Calculations on MgPdAg2 [P4/mmm] with r2SCAN meta-GGA yield a formation energy per atom of -0.32 eV/atom.
Calculations on yttrium carbide (Y5C3) [R-3m] with r2SCAN+rVV10 yield a fraction of incident solar radiation absorbed by a flat surface of 62 %, a LSPR quality factor −ε′/ε″ (λ = 633 nm) of 0.00, a reflectance R at λ = 633 nm of 39 %, a daylight transmittance at a film thickness of 10 nm of 37 %, a reflectance difference between polarizations at 633 nm of 10 points and a ⟨ε_2^inter⟩ (λ = 800–2500 nm) of 11.0.
Calculations on CClOF3 [Cm] with rev-vdW-DF2 yield a magnetic moment of 0.00 μB/atom.
In experiments on GaPO4 (quartz type, P3121), the refractive index is 1.603 (at 589 nm). With r2SCAN, of the electrons alone, at long wavelengths, we obtain for α-cristobalite GaPO4 a refraction index of 1.567 and a birefringence of 0.008.
With r2SCAN meta-GGA, we obtain for LuSc(BO3)2 [P2/c] an electron effective mass m* of 2.18 m0.
With r2SCAN meta-GGA, we obtain for calcium manganese arsenide (CaMn2As2) [P6_3/mmc] a magnetic moment of 0.00 μB/atom.
Measurements on IrAsSe (pyrite-type derivative) find a density of 10.97 g/cm³ (298 K, X-ray density). Calculations on IrAsSe [P213] with r2SCAN meta-GGA yield a D_calc of 10.79 g/cm3, a decomposition energy (negative if stable) of 8 meV/atom and a cohesive energy of 4.78 eV/atom.
Calculations on barium yttrium silver oxide (Ba2YAgO5) [P4/mmm] with r2SCAN meta-GGA yield a mean atomic volume of 16.8 Å³ per atom.
With DFT (PBEsol), we obtain for lithium strontium molybdenum nitride (Li2Sr2MoN4) [P-1] a formation energy per atom of -0.81 eV/atom.
Measurements on SrZnSb2 (Pnma) find a volume of 28.08 Å³/atom (diffraction). Calculations on strontium zinc antimonide (SrZnSb2) [P2_1/m] with r2SCAN+rVV10 yield a mean atomic volume of 27.6 Å³ per atom.
With r2SCAN meta-GGA, we obtain for titanium vanadium boride (TiVB4) [Immm] a highest zone-centre vibrational wavenumber excluding the longitudinal-optical (LO) shift of 915 cm-1, a wavenumber of the softest optical phonon of 294 cm-1 and a phonon ω_rms of 581 cm-1.
With r2SCAN+rVV10, we obtain for zinc tin selenide (ZnSnSe2) [R3m] a static dielectric constant of 16.6.